First-principles data

compound & symmetry & case & functional & remark & result & lab value \\
\hline
tetragonal Zn₂TeS & P4/mmm, tetragonal & - & PBEsol & - & density 6.178 g/cm³; mean distance to the nearest neighbour 2.692 Å; lattice constant a 3.808 Å; lattice constant c 5.384 Å; mean distance from the Zn site to its 6 nearest neighbours 2.692 Å & - \\
In6GaAlN8 & P3m1 & - & LDA & - & mean electron effective mass 0.06 electron masses & - \\
rhombohedral NiAg & R3̄m, rhombohedral & - & EAM (force field) & - & volume 14.6 Å³ per atom & - \\
trigonal Cd₃ZnS₃Se & P3m1, trigonal & - & HSE06 & - & computed band gap 1.81 eV & - \\
hexagonal TaNbCo₆ & P6̄m2, hexagonal & -1.2% equibiaxial strain in (0001) & PBEsol & - & volume 11.4 Å³ per atom & - \\
BaLaFe2O6 & Fm-3m & -3% uniaxial strain along [111], other dimensions held & SevenNet-l3i5 (machine-learned potential) & - & energy relative to the unstrained cell 8.235 meV/atom; uniaxial stress, positive in tension -7.190 GPa & - \\
trigonal TaReS₃Se & P3m1, trigonal & - & vdW-DF-C09 & - & density of states within about 0.2 eV of the Fermi level 0.734 states/eV per atom; spin polarisation near the Fermi level 4.50 %; largest spin moment on one atom 0.095 μB & - \\
CuPt-ordered InGaAs₂ & - & +2.4% equibiaxial strain in (0001) & PBE & - & energy relative to the unstrained cell 10.23 meV/atom; mean in-plane stress, positive in tension 2.464 GPa & - \\
hexagonal MgBa₆Sc & P6̄m2, hexagonal & - & PBE & - & density of states within about 0.2 eV of the Fermi level 1.999 states/eV per atom & - \\
InGaS₂ & - & isolated sheet, biaxial in-plane strain ε = +2% & PBE & - & energy relative to the unstrained cell 5.513 meV/atom; mean in-plane stress, positive in tension 1.550 N/m & - \\
monoclinic RuMn₃O₈ & Pm, monoclinic & uniaxial [100] strain of +1.6%, laterally clamped & PBE & not the ground state; doubtful & mean distance to the nearest neighbour 1.914 Å; shortest distance from Ru to its first shell of neighbours 1.950 Å; longest distance from Ru to its first shell of neighbours 2.019 Å & - \\
Ge2P2Te & - & sheet, +1.2% biaxial strain in its plane & MACE-MPA-0 (machine-learned potential) & - & lowest optical phonon at the zone centre (negative if imaginary) 16.90 cm⁻¹ & - \\
hexagonal Na₂S & P6₃/mmc, hexagonal & - & PBEsol & - & mean electronic relative permittivity 4.214 & - \\
moganite (SiO₂) & C2/c, monoclinic & -1% [001] uniaxial strain & PBEsol & - & computed band gap 5.71 eV & unstrained SiO2 (amorphous, fused silica): band gap 8.7 eV \\
Au & Fm-3m & - & LDA & - & elastic constant C44 47.64 GPa; Poisson's ratio (Hill average) 0.427; longitudinal speed of sound in a polycrystal 3.317 km/s; transverse speed of sound in a polycrystal 1.186 km/s; elastic Debye temperature 156.7 K & C44 42 GPa (cubic, single crystal, 296.5 K), Poisson's ratio 0.42, longitudinal speed of sound 3.24 km/s (approximate), transverse speed of sound 1.2 km/s (polycrystal, 295 K), Debye temperature 162 K (calorimetric, limit T to 0 K) \\
NbSi2C2Sn & Imm2 & at 3 GPa & LDA & - & density of states within about 0.2 eV of the Fermi level 0.461 states/eV per atom & - \\
monoclinic Ag₃SnP₇ & P2₁/m, monoclinic & - & HSE06@PBE & - & computed band gap 1.12 eV & - \\
C14 ZrOs₂ & - & under 4.5 GPa pressure & PBEsol & - & density of states within about 0.4 eV of the Fermi level 0.901 states/eV per atom & - \\
hexagonal InScS₃ & P6₃/mmc, hexagonal & - & PBE0 & - & computed band gap 2.54 eV & - \\
PbSnNF & - & sheet, -1.2% biaxial strain in its plane & PBE & - & electron affinity 4.94 eV & - \\
monoclinic Ta₂Ru₂PtCo₃ & C2/m, monoclinic & - & WC & - & density of states within about 0.2 eV of the Fermi level 0.956 states/eV per atom & - \\
monoclinic FeNiB & Cm, monoclinic & - & r2SCAN & - & density of states within about 0.4 eV of the Fermi level 0.528 states/eV per atom; spin polarisation near the Fermi level -45.72 %; largest spin moment on one atom 2.603 μB & - \\
tetragonal Mg₂SnSiN₄ & I4̄, tetragonal & +1.5% equibiaxial strain in (100) & PBE & - & computed band gap 1.92 eV & - \\
CuO & P42/mmc & -0.75% uniaxial strain along [001] & PBE & - & density of states within about 0.2 eV of the Fermi level 0.557 states/eV per atom; mean Fermi velocity 2.962 10⁵ m/s; energy relative to the unstrained cell 0.680 meV/atom; uniaxial stress, positive in tension -1.721 GPa & - \\
orthorhombic W₃Re & Immm, orthorhombic & +1.5% [001] uniaxial strain & r2SCAN & - & lowest optical phonon at the zone centre (negative if imaginary) 95.79 cm⁻¹ & - \\
α-Sn & Fd-3m & - & optB88-vdW & without LO-TO splitting & highest zone-center phonon frequency 176 cm⁻¹ & Sn (alpha (diamond cubic), Fd-3m): highest zone-centre phonon 196.7 cm⁻¹ (film, 300 K, Raman mapping) \\
trigonal Cd₄SSe₂Te & P3m1, trigonal & -2% equibiaxial strain in (0001) & Stillinger-Weber (force field) & - & lowest optical phonon at the zone centre (negative if imaginary) 45.85 cm⁻¹ & - \\
rhombohedral Hf₂CN & R3̄m, rhombohedral & -3% equibiaxial strain in (0001) & PBEsol & - & volume 11.3 Å³ per atom & - \\
NaBeAs & P63/mmc & started as P63mc & PET-MAD-S 1.6 (machine-learned potential) & - & volume 18.7 Å³ per atom & volume 18.85 Å³/atom (diffraction) \\
corderoite (Hg₃S₂Cl₂) & I2₁3, cubic & under 4 GPa pressure & PBE+D3(BJ) & - & lowest optical phonon at the zone centre (negative if imaginary) 37.24 cm⁻¹ & - \\
orthorhombic Cs₂SnBr₃I₃ & Fmm2, orthorhombic & +0.75% equibiaxial strain in (001) & PBE & - & longest distance from I to its first shell of neighbours 2.899 Å; strain normal to the (001) plane -0.750 % & - \\
trigonal Zn₃S₂Se & P3m1, trigonal & (112̄0) in-plane biaxial strain of +2.4%, no out-of-plane cell relaxation & PBE & - & computed band gap 1.14 eV & - \\